DFT results

When GdAlO3 perovskite is calculated with LAK, the heat of formation is -3.5 eV/atom. Experiment gives it a formation enthalpy of -1785 kJ/mol (perovskite, 298 K).
When wolframite-type MnMoO4 (#13) is calculated with PBE0, the heat of formation is -2.0 eV/atom. Experiment gives MnMoO4 (C2/m) a formation enthalpy of -1192 kJ/mol (298 K).
When Cs2Sb (Pnma) is calculated with HSEsol, the volume is 47 A^3/atom. When Cs2Sb (Pnma) is measured, the volume is 46.27 Å³/atom (diffraction).
When Th3Si2 (P4/mbm) is calculated with PBE, the heat of formation is -0.7 eV/atom. As measured, it has a formation enthalpy of -279.6 kJ/mol, or -0.5796 eV/atom (298 K).